First-principles data

Task: estimate the PBEsol result for tetragonal ScGaAl2N4 (P-42m) ((001) biaxial strain, ε = +3.6%).
Answer: V/N 11.8 Å3/atom

As measured, unstrained Ir (Fm-3m) has a resistivity of 5.3 μΩ cm (293 K).
Task: estimate the PBEsol result for iridium (shear strain of +4.5% between the [001] and [110] directions).
Answer: room-temperature resistivity 4.7 uOhm cm

Q: What does GW (G0W0 from PBEsol) give for NaNbS2 (P63/mmc)?
A: The theoretical smallest direct gap is 1.833 eV.

Task: estimate the r²SCAN result for tetragonal CdZnS2 (P-4m2) (at 1 GPa).
Answer: theoretical band gap Eg 1.93 eV

Experiment gives CdS (F-43m) a = 5.832 Å (cubic, 300 K) and a density of 4.82 g/cm³ (cubic).
Q: What does PBEsol give for zinc-blende cadmium sulfide (F-43m)?
A: The lattice parameter along the a axis is 5.834 angstrom, the mass per unit volume is 4.832 g/cm3, the mean NN distance is 2.526 angstrom and the average distance between Cd and its 4 nearest neighbours is 2.526 angstrom.

Task: estimate the PBEsol result for tetragonal ScInN2 (P4/mmm) (at 6 GPa).
Answer: ΔV/V -2.845 %

Measurements on unstrained KSnSb (P63mc) find an optical gap of 0.54 eV (from a Tauc plot for an indirect gap, at an unstated temperature, by diffuse reflectance).
Q: What does HSE06@PBE give for KSnSb (P63mc) (on the lattice of KSnAs)?
A: The theoretical band gap Eg is 1.03 eV.

Task: estimate the PBEsol result for rhombohedral Ti2CN (R3m) (at the lattice parameters of Hf2CN).
Answer: density of electronic states g(E) within roughly 0.2 eV on either side of the Fermi level 0.532 states/eV per atom, avg. Fermi velocity vF 3.262 10⁵ m/s, free-carrier plasma energy averaged over all directions 3.626 eV, intraband plasma energy for polarisation parallel to the basal plane 3.614 eV, Drude ħω_p (c-axis component) 3.648 eV and ρ × λ (directional average) 14.24 10⁻¹⁶ Ω m²

Q: What does PBEsol give for trigonal AlBNP (P3m1) (at 2 GPa)?
A: The V/N is 11.3 Å3/atom.

Task: estimate the RPBE result for Sn2GeSi (P-4m2).
Answer: bulk modulus 46 GPa

Experimentally, BaCu2S2 (Pnma) has a volume of 19.67 Å³/atom (diffraction).
Q: What does PET-MAD-S 1.6 (machine-learned potential) give for tetragonal BaCu2S2 (I4/mmm)?
A: The V/N is 19.0 Å3/atom.

Q: What does PBEsol give for tetragonal BInN2 (I-42d) (remark: doubtful)?
A: The harmonic mean of the directional hole effective masses is 0.876 m₀.

In the lab, Al (Fm-3m) shows a volume of 16.41 Å³/atom (diffraction).
Task: estimate the AM05 result for aluminum.
Answer: V/N 15.9 Å3/atom

Task: estimate the PBEsol result for tetragonal Hf2TaNbC4 (P4/mmm).
Answer: V/N 11.5 Å3/atom

Q: What does PBE+D3(BJ) give for Mg2ZnO3 (I4/mmm)?
A: The me* is 0.29 m₀.

Task: estimate the PBE result for orthorhombic SiGe (Pmma).
Answer: heat of formation 0.02 eV per atom

Q: What does LAK give for hexagonal La2O3 (P-3m1) (-1.2% uniaxial strain along [0001]) (remark: doubtful)?
A: The harmonic mean of the directional hole effective masses is 2.021 m₀.

Q: What does PET-OMat-S (machine-learned potential) give for RuTi2C2N (P-3m1)?
A: The Voigt–Reuss–Hill shear modulus is 123.1 GPa, the isotropic Young's modulus in the Voigt–Reuss–Hill (VRH) scheme is 320.8 GPa, the stiffness matrix element C11 is 417.9 GPa, the stiffness matrix element C12 is 217.2 GPa, the stiffness matrix element C13 is 198.7 GPa and the stiffness matrix element C33 is 385.6 GPa.

Task: estimate the GW (G0W0 from PBE) result for cubic magnesium sulfide (Fm-3m) (at the lattice parameters of MgSe).
Answer: theoretical smallest direct gap 4.029 eV

Q: What does PET-OMat-S (machine-learned potential) give for rhombohedral CoNiSi4 (R-3m)?
A: The V/N is 13.0 Å3/atom.

Experiment gives unstrained CaO (NaCl structure, Fm-3m) a smallest direct gap of 6.88 eV (2 K, at X).
Q: What does HSE06 give for rock-salt CaO (Fm-3m) (+3.6% biaxial strain in the (001) plane, other dimensions held)?
A: The theoretical smallest direct gap is 5.653 eV.

Task: estimate the LDA result for cubic Na3LiO2 (Pn-3m).
Answer: heat of formation -1.56 eV per atom

Task: estimate the PET-OMAD-S (machine-learned potential) result for Cu3Au-type AuAg3.
Answer: V/N 16.6 Å3/atom

Task: estimate the PBEsol result for orthorhombic WVC2 (Pmm2).
Answer: minimum optical phonon frequency ω_min at the Γ point (imaginary modes negative) 211.4 cm⁻¹, EPC constant λ 0.656 and electron mean free path λ (300 K) 2.949 nm